Calculated properties

| formula | space group | theory | volume per atom [Å3/atom] | expt. |
|---|---|---|---|---|
| P2S8 | P1 | r2SCAN meta-GGA | 26.3 | - |
| ArCr2CF2 | P-3m1 | r²SCAN+rVV10 | 13.3 | - |
| Cu3LuO4 | Pm-3n | r2SCAN meta-GGA | 10.7 | - |
| Ba3BiN | Pm-3m | r²SCAN+rVV10 | 33.5 | - |
| AlBe2ScTe5 | P3m1 | r²SCAN+rVV10 | 27.0 | - |
| CoFeLaO6Sr | R-3 | r²SCAN+U | 11.4 | - |
| Al4MoTi4 | P4/mmm | r2SCAN meta-GGA | 15.9 | - |
| BiSe4Tl3 | I-43m | r²SCAN+rVV10 | 28.5 | - |
| Cl3CrCs | Cc | r²SCAN+U+rVV10 | 26.6 | Cl3CrCs (P63mc): volume 28.38 Å³/atom (diffraction) |
| Ce2Si3Tc | P6/mmm | DFT (PBE) | 19.9 | - |
| BiCa2LaO6 | P2_1 | DFT (PBE) | 14.8 | - |
| C3CsMnN3 | Fm-3m | r2SCAN meta-GGA | 16.7 | volume 18.64 Å³/atom (293 K, diffraction) |
| Na2CeO3 | C2/m | r2SCAN meta-GGA | 14.2 | - |
| Ir5NiSi4 | P3m1 | r2SCAN meta-GGA | 14.5 | - |
| PRhSb | P2_1/c | r2SCAN meta-GGA | 18.5 | - |
| AuBa2C2 | C2/m | DFT (PBE) | 28.6 | - |
| Mn3O10Sr6 | Immm | r²SCAN+U | 14.5 | - |
| Cl2Li4Te | I4_1/a | DFT (PBE) | 20.8 | - |
| Rb2Au3Tl | Pmma | r2SCAN meta-GGA | 29.7 | volume 28.76 Å³/atom (293 K, diffraction) |
| CdHgO2 | C2/m | r2SCAN meta-GGA | 16.2 | volume 15.04 Å³/atom (diffraction) |
| KPbF3 | Cmc21 | PBE0 | 19.5 | - |
| dolerophanite (Cu2O5S) | - | r2SCAN meta-GGA | 11.9 | volume 11.94 Å³/atom (diffraction) |
| defect chalcopyrite Al2CdS4 | - | r2SCAN meta-GGA | 22.7 | volume 22.82 Å³/atom (diffraction) |
| B4N3Ti5 | P-3m1 | DFT (PBE) | 9.1 | - |
| Ge5Sb2Te5 | P3m1 | r²SCAN+D4 | 27.6 | - |
| FeO6Ti2 | P-42_1m | r²SCAN+U | 10.3 | - |
| Ba2CoTaO6 | R3m | r²SCAN+U | 13.5 | - |
| Ba5Pb4Ra3 | Pm | r²SCAN+rVV10 | 45.6 | - |
| Mn2Ni2Sb | P3m1 | r2SCAN meta-GGA | 15.3 | - |
| K3O10Sc3Zr2 | Cm | r²SCAN+rVV10 | 15.4 | - |
| F6HfMn | Cmcm | r²SCAN+U | 19.0 | - |
| LaNaO4V | I4mm | r²SCAN+U | 12.7 | - |